DFT results

Calculations on CoAl3 [P4/mmm, no. 123] with PBEsol yield a volume of 13.9 Å³/atom.

Calculations on tausonite (SrTiO3) ((001) biaxial strain, ε = +3%) with PET-OMat-S (machine-learned potential) yield a volume of 12.8 Å³/atom. Measurements on unstrained SrTiO3 (Pm-3m) find a volume of 11.85 Å³/atom (diffraction).

With PBE, we obtain for InGaSb2 [P3m1] a volume of 33.3 Å³/atom.

Calculations on Ge7Sn [Cm, no. 8] with PBE+D3 yield a volume of 25.4 Å³/atom.

With rSCAN, we obtain for Rb2CuInF6 [Fm-3m, no. 225] a volume of 15.7 Å³/atom.

With PBE, we obtain for TaNb3O8 [C2/m, no. 12] (-1% axial strain in the [100] direction) a volume of 12.0 Å³/atom.

With PBEsol, we obtain for α-rhombohedral B (+1.5% axial strain in the [1-100] direction) a volume of 7.2 Å³/atom. Measurements on unstrained B (R-3m) find a volume of 7.32 Å³/atom (diffraction).

Calculations on ZnSnO2 [P4mm] (at 6 GPa) with vdW-DF-cx yield a volume of 14.1 Å³/atom.

With PET-OMat-S (machine-learned potential), we obtain for Mg3Sb2 [Pn-3m, no. 224] a volume of 29.8 Å³/atom. When Mg3Sb2 (P-3m1) is measured, the volume is 26.18 Å³/atom (diffraction).

Calculations on 4H-SiC ((0001) biaxial strain, ε = +1.2%) with Tersoff (force field) yield a volume of 10.6 Å³/atom. Experimentally, unstrained SiC (27-layer polytype, R3m) has a volume of 10.34 Å³/atom (diffraction).

With r2SCAN, we obtain for ZrAl [P4/mmm, no. 123] (+1.6% axial strain in the [001] direction) a volume of 19.3 Å³/atom.

Calculations on Na2ZnPbO4 [C2221, no. 20] with PBEsol yield a volume of 15.7 Å³/atom.

Calculations on Pb5C4Ge [R3m, no. 160] (under an applied pressure of 3 GPa) with LDA yield a volume of 19.5 Å³/atom.

Calculations on Ca2HfSnO6 [Pmm2, no. 25] with PBEsol yield a volume of 13.4 Å³/atom.

With MACE-MPA-0 (machine-learned potential), we obtain for TlYS2 [R-3m, no. 166] a volume of 26.6 Å³/atom.

With LDA, we obtain for Al2O3 [R3m, no. 160] (+2.4% axial strain in the [0001] direction) a volume of 9.0 Å³/atom. In experiments on unstrained Al2O3 (R-3c), the volume is 8.47 Å³/atom (diffraction).

With LDA, we obtain for GeSi11 [P-4m2] a volume of 19.7 Å³/atom.

Calculations on ScPb2PSe6 [Fm-3m, no. 225] with PET-MAD-S 1.6 (machine-learned potential) yield a volume of 25.3 Å³/atom.

Calculations on Fe2Co [Fmmm, no. 69] ((010) biaxial strain, ε = -0.75%) with PET-OMat-S (machine-learned potential) yield a volume of 11.3 Å³/atom.

Calculations on Ca2SnPCl3 [P4/mmm, no. 123] with r2SCAN yield a volume of 27.0 Å³/atom.

Calculations on In2Ga5P2Sb5 [Cm, no. 8] with PET-OMat-S (machine-learned potential) yield a volume of 28.8 Å³/atom.

Calculations on TaNbCN [R3m, no. 160] ((0001) biaxial strain, ε = +1%) with MACE-MPA-0 (machine-learned potential) yield a volume of 11.3 Å³/atom.

Calculations on TaNb2WRu2 [P4mm, no. 99] ((110) biaxial strain, ε = +1.5%) with SevenNet-l3i5 (machine-learned potential) yield a volume of 16.7 Å³/atom.

Calculations on SnSSe [P3m1, no. 156] with PBE+D3(BJ) yield a volume of 24.0 Å³/atom.